Calculated properties

Q: What does DFT (LDA) give for bismuth selenide bromide (#11) (remark: without LO-TO splitting)?
A: The highest-frequency Γ mode without LO–TO splitting is 186 cm⁻¹.
In experiments on BiSeBr (Pnma), the highest zone-centre phonon is 180 cm⁻¹ (film, Raman).

Q: What does r2SCAN+D3(BJ) give for TaWIr6 (#187)?
A: The ΔHf is -0.56 eV per atom.

Task: estimate the OFR2 result for Rh2PdAl (I4/mmm) (on the lattice of Rh2PdSn).
Answer: electronic density of states near the Fermi level (within about 0.2 eV) 1.412 states/eV per atom and mean Fermi speed 2.021 10⁵ m/s

Task: estimate the LAK result for NiAl4Ge (P4/mmm).
Answer: ΔHf -0.16 eV per atom